Calculated properties

| Formula | Symmetry | Case | Functional | Remark | Result | experimental value |
|---|---|---|---|---|---|---|
| AsCa4I2P | C2/m | - | LDA | doubtful | average electron effective mass 0.48 m_e | - |
| HfMoP(10-10) | P-62m | 11.9 Å thick | PBEsol | - | mean nearest-neighbour distance 2.535 Å; distance between the top and bottom atomic planes of the slab 10.38 Å; shortest interatomic distance 2.401 Å | - |
| ordered AlP0.75As0.25 | Pm | neutral P_i, periodic cell with 32 atoms | WC | doubtful | net μ_spin per cell 0.332 Bohr magnetons; maximum site-projected spin moment 0.084 Bohr magnetons | - |
| ordered Ga0.5Al0.5As0.5P0.5 | I212121 | - | PET-OMat-S (machine-learned potential) | - | volume 22 Å3/atom | - |
| As4Ta5 | I4/m | - | PBEsol | - | unit-cell parameter a 9.787 Å; c-axis length 3.390 Å; density 12.32 g/cm3; mean nearest-neighbour distance 2.637 Å; average distance from As to its 6 nearest neighbors 2.675 Å | a = 9.797, c = 3.43 Å (diffraction) |
| NbMoN2 | P-6m2 | (11-20) surface, 5.8 Å film | r2SCAN | - | DOS near EF (about ±0.2 eV) 0.640 states/eV per atom | - |
| ordered Ba0.5Sr0.5F2(11-20) | R-3m | 6.5 Å thick | HSE06@PBE | - | IP 8.0 eV | - |
| rutile O2Sn | P42/mnm | neutral Vac_Sn, periodic cell with 24 atoms | r2SCANh | - | calculated highest occupied to lowest unoccupied eigenvalue gap 0.000 eV; net μ_spin per cell 4 Bohr magnetons; maximum site-projected spin moment 0.567 Bohr magnetons | - |
| ordered In0.75Al0.25P0.5As0.5 | R3m | Ge_As (next to 3 Al and 1 In), doped with 12.5% germanium | revPBE+D3(BJ) | doubtful | net μ_spin per cell 0.301 Bohr magnetons; maximum site-projected spin moment 0.054 Bohr magnetons | - |
| ordered AlP0.25As0.75 | Pm | - | PBEsol | - | average high-frequency dielectric constant 9.227; directionally averaged long-wavelength refractive index 3.038 | - |
| monoclinic CrO4Sr | - | Y_Sr, 1/4 substitution | PBE+U | - | net μ_spin per cell 1 Bohr magnetons; maximum site-projected spin moment 0.793 Bohr magnetons | - |
| ordered Si0.5Sn0.25Ge0.25 | Pmm2 | neutral Vac_Si (next to 4 Ge), periodic cell with 24 atoms | r2SCAN | - | calculated highest occupied to lowest unoccupied eigenvalue gap 0.000 eV | - |
| rock-salt CHf | Fm-3m | - | LDA | - | Hill-averaged Poisson ratio 0.206; longitudinal sound velocity vl (polycrystalline) 6.340 km/s; transverse wave speed cT in a polycrystalline solid 3.859 km/s; Debye temperature from elastic constants 554.4 K | Poisson's ratio 0.18 (298 K), Debye temperature 549 K (calorimetric, per gram-atom of alloy, low-temperature heat capacity) |
| CrCTe | Pmn21 | (100) surface, 8.5 Å film | PBE | - | magnetic moment per atom 0.7 μ_B/atom | - |
| ordered Ta0.25Nb0.75 | Fm-3m | - | PBE | - | unit-cell parameter a 6.621 Å; density 10.52 g/cm3; mean nearest-neighbour distance 2.867 Å; shortest interatomic distance 2.867 Å | - |
| ClKO3 phase II(11-20) | R3m | 8.6 Å thick | PBEsol | - | IP 6.5 eV | - |